Calculated properties

PW91 run on L21 Zn2AgAu finished: theoretical E_gap = 0.00 eV
PBEsol run on NiTi2 (Fd-3m), at 1.5 gigapascals finished: theoretical E_gap = 0.00 eV
PBE run on orthorhombic nickel germanide, +2% uniaxial strain parallel to [010] finished: theoretical E_gap = 0.00 eV
HSE06 run on Pt2OTe, 2D sheet finished: theoretical E_gap = 0.00 eV
HSE06@PBE run on Al5GaPAs5 (Cm) finished: theoretical E_gap = 2.05 eV
HSE06@PBE run on ordered Ge0.5Sn0.5O2 (P-4m2), at the lattice parameters of HfSnO4 finished: theoretical E_gap = 1.13 eV
GW (G₀W₀@PBE) run on 2H-aluminum nitride, +0.5% uniaxial strain parallel to [1-100] finished: theoretical E_gap = 5.61 eV; vs experiment: unstrained AlN (2H, P63mc): band gap = 6.2 eV (300 K)
HSE06 run on 2H-NbLiS2 (P63/mmc), -3.6% [11-20] uniaxial strain, lateral dimensions fixed finished: theoretical E_gap = 1.20 eV
GW (G₀W₀@PBE) run on ordered Na0.75Li0.25S (P-6m2), -3% [0001] uniaxial strain, lateral dimensions fixed finished: theoretical E_gap = 2.93 eV
PBEsol run on wurtzite gallium nitride finished: theoretical E_gap = 1.90 eV; vs experiment: band gap = 3.5 eV (wurtzite)
PBE run on Sn2LaNaO6 (Fm-3m) (remark: doubtful) finished: theoretical E_gap = 1.24 eV
GW (G₀W₀@PBEsol) run on GeTiO3 (P4mm) finished: theoretical E_gap = 2.81 eV
GW (G₀W₀@PBE) run on Al3P2As (P3m1), -0.5% uniaxial strain parallel to [0001] finished: theoretical E_gap = 1.97 eV
MS2 run on ordered Ge0.75Si0.25 (P63mc) finished: theoretical E_gap = 0.55 eV
r2SCAN run on ordered PbZr0.5Hf0.5O3 (Pmm2) finished: theoretical E_gap = 2.65 eV
SCAN run on Al3CuNi (P3m1) finished: theoretical E_gap = 0.00 eV